First-principles data

Compound; Space group; System; Method; Remark; Result; expt.
ScHO2; #36; under an applied pressure of 2 GPa; LDA; -; average volume per atom 9.6 Å3/atom; -
InGa5N6; #156; biaxially strained by +1.5% in the (0001) plane; HSE06@PBE; -; calculated band-gap energy 1.92 eV; -
PdNi6AuIn4; #25; -; AM05; -; mean density of states in a window of roughly ±0.4 eV centred on EF 0.766 states/eV per atom; -
BaZrAl8; C2/m; +2.4% uniaxial strain along [010]; r2SCAN; -; "longest center-to-vertex distance in the Al coordination polyhedron 3.294 Å; average transverse strain -0.729 %"; -
CdSn2ZnO4; P4mm; at 6 GPa; LDA; -; electron effective mass m* 0.79 m_e; -
HfC; #194; starting from the wurtzite structure; PBE; -; calculated band-gap energy 0.00 eV; -
PbMgS2; #140; -; PET-OMAD-S (machine-learned potential); without LO-TO splitting; highest phonon wavenumber at q = 0 (without LO–TO splitting) 349 cm^-1; -
IrO2; #136; -1.6% [100] uniaxial strain; PET-MAD-S 1.6 (machine-learned potential); -; average volume per atom 10.6 Å3/atom; unstrained IrO2 (P42/mnm): volume 10.68 Å³/atom (diffraction)
wurtzite InP; #186; -; PBEsol; -; elastic Debye temperature θD 292.1 K; InP (F-43m): Debye temperature 420 K
LaGe2TaO6; #123; -; LAK; -; mean density of states in a window of roughly ±0.2 eV centred on EF 0.254 states/eV per atom; -
SnGa4Se7; #7; -0.5% [001] uniaxial strain; PBEsol; -; electron effective mass m* 0.25 m_e; -
ordered Hf0.5Zr0.5TiNbN3; #156; biaxially strained by +1.2% in the (0001) plane; PBEsol; -; out-of-plane strain ε⊥ for the (0001) orientation -1.116 %; -
wurtzite GaN; P63mc; +1.5% biaxial strain in the (0001) plane; r²SCAN+D3(BJ)-ATM; -; calculated band-gap energy 2.22 eV; unstrained GaN (wurtzite, P63mc): band gap 3.39 eV (298 K)
face-centered cubic Cu; -; -; GFN1-xTB (tight binding); -; "Voigt–Reuss–Hill shear modulus 18.56 GPa; Young's modulus E in the Hill approximation 51.29 GPa; single-crystal elastic constant C11 87.62 GPa; single-crystal elastic constant C12 64.34 GPa; single-crystal elastic constant C44 25.38 GPa; νH 0.381"; shear modulus 48.3 GPa (293 K, 99.9% purity), Young's modulus 117 GPa (hard temper), C11 168 GPa (fcc, single crystal), C12 121.4 GPa (A1, single crystal, 298 K, adiabatic), C44 75.8 GPa (fcc, single crystal, listed beside 0 K calculations), Poisson's ratio 0.355 (polycrystal, 99.9% purity)
ordered ZnS0.5Se0.5; #160; -; PBEsol; without LO-TO splitting; highest phonon wavenumber at q = 0 (without LO–TO splitting) 301 cm^-1; -
Sn2HF; #115; under an applied pressure of 6 GPa; PBEsol; -; mean density of states in a window of roughly ±0.2 eV centred on EF 0.323 states/eV per atom; -